Calculated properties

When Al3As2P (No. 36) is calculated with PBEsol, the bulk elastic modulus is 77 GPa.

When Pb4MgS4Se (No. 8) is calculated with PET-OMat-S (machine-learned potential), the bulk elastic modulus is 48 GPa.

When WN (No. 194) is calculated with PBE, the bulk elastic modulus is 381 GPa. As measured, WN (P-6m2) has a bulk modulus of 342 GPa (powder, hydrostatic volume compression).

When Na2S (No. 194) is calculated with PBE, the bulk elastic modulus is 28 GPa. As measured, Na2S (antifluorite, Fm-3m) has a bulk modulus of 49.4 GPa.